compound, symmetry, system, functional, remark, result, experiment
lithium trichlorostannate, "R3c, no. 161", "neutral Li self-interstitial, supercell of 30 atoms", PBE, -, largest host-atom relaxation distance 1.744 Å, -
Ti₂CuAl, "Pmmm, no. 47", "neutral antisite Ti on the Al sublattice, relative to the pure elements, supercell of 32 atoms", PBE, doubtful: it includes the strain energy of another functional's geometry, formation enthalpy 1.23 eV, -
Ta2W2GeSi7, Cm, "Al substituting for Ge, 1 in 4", r2SCAN, -, substitution energy E_sub -0.14 eV, -
vanadium(IV) oxide(R), -, "(100) surface plane, 11.5 Å thick film", PBE, -, mean density of states in a window of roughly ±0.2 eV centred on EF 0.461 states/eV per atom; spin polarisation near the Fermi level 96.42 %; max. atomic spin moment ms 0.949 μB, -
α-germanium, -, "(001) surface plane, H-terminated 10.0 Å slab", PBEsol, -, surface energy γ relative to the bulk crystal and gas-phase H₂ 0.602 J m⁻², -
Ga3V3N8, Pm, "C substituting for N (site 3 of 8), 1 in 16", PBEsol, -, total spin moment ms of the cell 0.999 μB; max. atomic spin moment ms 0.289 μB, -
AgIn₂, -, "film with its surfaces parallel to the (101) planes, approximately 9 Å thick, with Mg on the outermost In sites", PBE, doubtful, mean density of states in a window of roughly ±0.2 eV centred on EF 0.346 states/eV per atom, -
InN, F-43m, "Ti substituting for In, 1 in 16", PBEsol, -, calculated HOMO-LUMO gap 0.000 eV, -
mohite (dicopper tin trisulfide), -, -, r²SCAN+rVV10, doubtful: it includes the strain energy of another functional's geometry, ΔHf -0.48 eV/atom, "formation enthalpy -0.4557 eV/atom (powder, measured enthalpy of 2CuS + SnS reaction)"
ordered Hf₀.₅Ti₀.₅O₂, "Pc, no. 7", -, HSE06, -, calculated E_gap 4.82 eV, "Hf0.5Ti0.5O2 (orthorhombic, Pbcn): optical gap 3.42 eV (film, annealed, indirect allowed transition, XPS Hf:Ti 0.38:0.62, optical absorption)"
Ta₃CN₂, "Amm2, no. 38", -, PBE, -, ΔHf -0.90 eV/atom, -
Mn₂FeSn, "Ama2, no. 40", "(100) surface plane, 4.3 Å thick film", LDA, doubtful: it includes the strain energy of another functional's geometry, surface energy γ 1.75 J m⁻², -